First-principles data

| compound | space group | system | method | remark | result | experimental value |
|---|---|---|---|---|---|---|
| Ta2O5 | Pmmn | (010) surface, 6.5 Å film | HSE06@PBE | - | ionization potential (IP) 6.82 eV | - |
| AlBN2 | P-4m2 | Si substituting for Al, 1 in 8 | DFT (r2SCAN) | - | ΔE_sub 2.40 eV | - |
| ZrTi3O8 | Pm | neutral O monovacancy (site 8 of 8), 24-atom supercell, referenced to the pure elements | DFT (r2SCAN) | - | formation energy E_f 5.53 eV | - |
| Si2C (disilicon carbide) | Fd-3m | (0 0 1) facet, t_film = 10.1 Å | DFT (r2SCAN) | - | N(E) within ~0.2 eV of EF 0.234 states/eV per atom | - |
| AlTaO4 (aluminum tantalate) | I41md | (1 1 0) facet, t_film = 4.6 Å | vdW-DF-C09 | doubtful: it includes the strain energy of another functional's geometry | E_surf 1.53 J/m^2 | - |
| ZrTiO4 (zirconium titanate) | C2 | - | DFT (PBEsol) | - | E_form -3.28 eV per atom | ZrTiO4 (alloy, Pbcn): formation enthalpy -2024 kJ/mol (298.15 K, oxide-melt solution calorimetry) |
| WMoSi4 | Cmme | (1 1 0) facet, t_film = 3.9 Å | DFT (PBEsol) | - | N(E) within ~0.2 eV of EF 0.627 states/eV per atom | - |
| FeNi6Sb | P4/mmm | neutral Sb-on-Fe antisite, 32-atom cell | MS2 | - | N(E) within ~0.4 eV of EF 0.734 states/eV per atom; spin polarisation near the Fermi level -45.63 %; cell spin magnetic moment 19.96 Bohr magnetons; maximum local spin moment 3.141 Bohr magnetons | - |
| Pb3S2Se | P-3m1 | - | DFT (PBE) | without LO-TO splitting | highest-frequency Γ mode without LO–TO splitting 223 cm-1 | - |
| AgSnSe2 (silver tin diselenide) | R-3m | substitutional In impurity at the Sn site, substitution level 1/7 | DFT (PBE) | - | lattice parameter a 4.059 angstrom; cell length c 19.77 angstrom; ⟨d⟩ from the doped site to its 6 NNs 2.847 angstrom; per-atom volume change ΔV/V0 -0.435 % | - |
| RhNi4 | Immm | - | r2SCAN+rVV10 | - | theoretical bandgap energy 0.00 eV | - |
| Ga5AlP3N3 | Cm | - | DFT (PBEsol) | - | formation energy referenced to the Cm phases of Ga5AlN6 and Ga5AlP6 167.4 meV atom⁻¹ | - |
| KIn2Ga2 | I4/mmm | - | DFT (r2SCAN) | - | lattice parameter a 4.654 angstrom; cell length c 11.67 angstrom | - |
| ZrS (zirconium monosulfide) | P4/nmm | (0 0 1) facet, t_film = 21.4 Å | DFT-LDA | - | average nearest-neighbor distance 2.557 angstrom; z_max − z_min of the slab's atomic positions 19.21 angstrom; minimum atomic pair distance r_min 2.510 angstrom | - |
| SnSi2Ge3 | P3m1 | - | MACE-MPA-0 (machine-learned potential) | without LO-TO splitting | highest-frequency Γ mode without LO–TO splitting 389 cm-1 | - |
| In5As3Sb2 | I-4m2 | - | DFT (PBEsol) | - | lowest Γ-point phonon frequency excluding acoustic modes (imaginary reported as negative) 16.20 cm-1 | - |